HSE06 gives the (001) surface of Ni8Al in I4/mmm (5.2 Å film) (remark: doubtful: the run may have ended in a false, metastable or unconverged electronic or spin state) a mean density of states in a window of roughly ±0.2 eV centred on E_F of 0.193 states/eV per atom, a spin polarization near the Fermi level of -0.81 % and a maximum local spin moment of 1.050 μB. GGA-PBEsol gives MgHgZn2S4 in R3m a bulk elastic modulus of 66 GPa. HSE06 gives Fe substituting for Sn (7-fold site) in Ru3Sn7 in Im-3m (1 in 28) (remark: doubtful) a calculated gap between the highest occupied and lowest unoccupied levels of 0.128 eV and a total magnetization of the cell of 4 μB. PBEsol+SOC predicts that the (001) facet of SnGaMn in I4/mmm (18.3 Å thick) has a surface energy σ of 0.94 J/m2. r²SCAN gives Zn₃Pd₅Sr₄ in P6̄m2 an a-axis lattice constant of 4.416 angstrom and a lattice parameter c of 16.90 angstrom. r²SCAN predicts that Cu₃PtYLa₃ in Pmm2 has a ρ_calc of 7.604 g/cc, an average nearest-neighbour interatomic distance of 2.868 angstrom, an a-axis lattice constant of 3.891 angstrom, a cell parameter along the b axis of 4.559 angstrom, a lattice parameter c of 10.97 angstrom and an average nearest-neighbor distance around Y (CN = 7) of 3.039 angstrom. PBEsol+DMFT predicts that Zr substituting for Fe in L12 Pd₃Fe (substitution level 1/8) has a maximum dynamically screened moment of a d shell in the paramagnetic state of 3.016 μB and a largest instantaneous d-electron local moment of 3.129 μB. GGA-PBEsol gives Ni substituting for Co in Al₂Cu₂Co in I4mm (substitution level 1/5) a mean density of states in a window of roughly ±0.4 eV centred on E_F of 0.457 states/eV per atom, a spin polarization near the Fermi level of -6.76 %, a total magnetization of the cell of 1.89 μB and a maximum local spin moment of 0.502 μB. SevenNet-l3i5 (machine-learned potential) gives Ga₂Cd₃ZnN₂O₄ in P1 a volume per atom of 14.2 Å^3/atom. HSE06 predicts that the (100) facet of alpha-TeO₂ (9.7 Å thick) has a valence band maximum below the vacuum level of 6.42 eV. SCAN predicts that Sn substituting for Si in Cr₃Si in Pm3̄n (substitution level 1/8) (remark: doubtful: it includes the strain energy of another functional's geometry) has a ΔE_sub of 2.70 eV. r²SCAN predicts that the neutral Y self-interstitial in ZnY₆GeN₈ in P4̄2m (32-atom supercell, elemental reference states) has a ΔE_f of -1.14 eV. HSE06 predicts that a (112̄0)-cut slab of AlCu₂Co (slab thickness of about 8 Å) has a net spin moment of 0.46 μB/atom. GGA-PBEsol gives MoTiC in I4₁md a mean density of states in a window of roughly ±0.2 eV centred on E_F of 0.709 states/eV per atom, a shear modulus (VRH average) of 83.21 GPa, a VRH-averaged elastic modulus E of 220.5 GPa, an elastic stiffness c11 of 458.3 GPa, an elastic stiffness c12 of 142.4 GPa and an elastic stiffness c13 of 112.7 GPa. GGA-PBEsol predicts that the (100) facet of CuFeZr₃ in C2/m (11.8 Å thick) has a mean density of states in a window of roughly ±0.2 eV centred on E_F of 0.981 states/eV per atom. r²SCAN predicts that CoTa₂ in I4/mcm has an a-axis lattice constant of 6.080 angstrom and a lattice parameter c of 4.965 angstrom. When it is measured, a = 6.116, c = 4.969 Å (diffraction).